Calculated properties

| Compound | Symmetry | System | Functional | Remark | Result | measured |
|---|---|---|---|---|---|---|
| TiCuAl6 | Cmmm | - | PBEsol | - | theoretical energy gap 0.0 eV | - |
| Pt2NiIn | P4/mmm | - | HSE06 | without LO-TO splitting | highest-frequency Γ mode without LO–TO splitting 196 1/cm | - |
| Cd2La2Sb2N | I4/mmm | - | LDA | - | near-Fermi-level density of states (DOS, window half-width ≈ 0.2 eV) 0.376 states/eV per atom | - |
| In3Ga2AsSb4 | Imm2 | - | PBEsol | - | enthalpy of formation -0.1 eV per atom | - |
| Ca2Rh3Mg | R-3m | - | PBEsol | - | V/N 18 Å³/atom | - |
| FeIr7 | Fm-3m | at 15 gigapascals | BEEF-vdW | not the ground state | magnetization M 0.5 μ_B/atom | - |
| TaRh2 | P63/mmc | - | PBEsol | - | near-Fermi-level density of states (DOS, window half-width ≈ 0.2 eV) 0.867 states/eV per atom | - |
| CdHg4Se5 | Imm2 | - | PBEsol | doubtful | κl,avg (300 K) 0.975 W/mK; average lattice thermal conductivity of the isotopically pure crystal at 300 K 0.978 W/mK | - |
| La6Zn4AlGa | I4/mmm | - | r²SCAN | - | V/N 27 Å³/atom | - |
| Ruddlesden–Popper Sr4Ti3O10 | - | - | revM06 | - | theoretical energy gap 5.4 eV | Sr4Ti3O10 (I4/mmm): band gap = 3.39 eV (film, 49.3 nm, in the basal plane, ellipsometry and reflectivity) |
| In6P5As | P-4m2 | - | PBEsol | - | V/N 26 Å³/atom | - |
| HfTiLi2 | P4mm | cell parameters taken from HfTiAg2 | PBEsol+SOC | - | theoretical energy gap 0.0 eV | - |
| MgZnPb2Br8 | C2/m | -1.5% [010] uniaxial strain | r²SCAN+D3(BJ) | - | theoretical energy gap 3.0 eV | - |
| Zr2MoAu | Fm-3m | cell parameters taken from Ti2MoAu | r²SCAN+SOC | - | near-Fermi-level density of states (DOS, window half-width ≈ 0.2 eV) 0.664 states/eV per atom; average Fermi velocity 4.443 10⁵ m/s | - |
| Sn2SiSe6 | R-3 | - | SevenNet-l3i5 (machine-learned potential) | doubtful: it includes the strain energy of another functional's geometry | enthalpy of formation -0.3 eV per atom | - |
| Ca2ScBiO6 | R-3 | - | HSE06 | - | C13 78.65 GPa; C33 167.2 GPa; C44 74.74 GPa; VRH Poisson's ratio 0.267; longitudinal sound speed in the polycrystalline material 6.532 km/s; polycrystalline shear wave velocity 3.682 km/s | - |
| Sc2GaAl | Fm-3m | - | LDA | doubtful | average Fermi velocity 3.472 10⁵ m/s | - |
| Ta2Zr5 | I4/mmm | - | PBEsol | - | V/N 21 Å³/atom | - |
| Sr2As2O2S3 | C2/m | - | MACE-MPA-0 (machine-learned potential) | - | V/N 21 Å³/atom | - |
| K2CaH3F | Immm | biaxial ε∥ = +1%, (001) plane | PET-MAD-S 1.6 (machine-learned potential) | - | energy relative to the unstrained structure 0.812 meV atom⁻¹; mean in-plane stress σ∥ (positive = tensile) 0.661 GPa | - |
| NaAlS2 | R-3m | - | PBEsol | - | C13 27.36 GPa; C33 105.5 GPa; C44 33.44 GPa; VRH Poisson's ratio 0.230; longitudinal sound speed in the polycrystalline material 6.677 km/s; polycrystalline shear wave velocity 3.952 km/s | - |
| Ga5Sb3N6As2 | P3m1 | - | r²SCAN | - | enthalpy of formation 0.1 eV per atom | - |
| MnFe2S4 | C2/m | - | PBEsol | - | spin polarisation in the vicinity of the Fermi level 4.55 % | - |
| chalcopyrite silver aluminum disulfide | - | +2.4% (110) biaxial strain, out-of-plane dimension fixed | PET-OMat-S (machine-learned potential) | - | lowest optical phonon frequency at Γ (imaginary shown as negative) 36.97 1/cm | - |